1. gallium monophosphide: HSE06 calculated widest gap near the Fermi level 2.284 eV, calculated gap between filled and empty levels 2.284 eV [observed: band gap = 2.24 eV (p-type)]
2. MgTaRuIr [F-43m, No. 216]: HSE06 calculated widest gap near the Fermi level 0.442 eV, calculated gap between filled and empty levels 0.442 eV
3. TlGaF6 [R-3, No. 148]: r2SCANh calculated widest gap near the Fermi level 4.740 eV, calculated gap between filled and empty levels 4.740 eV
4. TiSi4C5 [Imm2, No. 44], neutral vacancy on the Ti sublattice (V_Ti), periodic cell with 50 atoms: r2SCAN+rVV10 calculated widest gap near the Fermi level 1.020 eV, calculated gap between filled and empty levels 1.020 eV
5. B1 zinc monoxide: HSE06 calculated widest gap near the Fermi level 2.528 eV, calculated gap between filled and empty levels 2.528 eV [observed: ZnO (wurtzite, P63mc): band gap = 3.37 eV (bulk)]
6. W3MoS3Se5 [Pm, No. 6], Sb incorporated on the Se sublattice (Sb_Se) (site 5 of 5), on 1 of 20 sublattice sites: rVV10 calculated widest gap near the Fermi level 0.789 eV, calculated gap between filled and empty levels 0.000 eV
7. pyrite-type magnesium dioxide, Mo incorporated on the Mg sublattice (Mo_Mg), on 1 of 16 sublattice sites: HSE06 calculated widest gap near the Fermi level 3.038 eV, calculated gap between filled and empty levels 2.264 eV [observed: MgO2 (Pa-3): optical gap = 4.41 eV (nanostructure, UV-Vis absorption)]
8. CsNaPb2Br6 [R3], neutral Na interstitial, 30-atom cell: HSE06 calculated widest gap near the Fermi level 3.254 eV, calculated gap between filled and empty levels 0.000 eV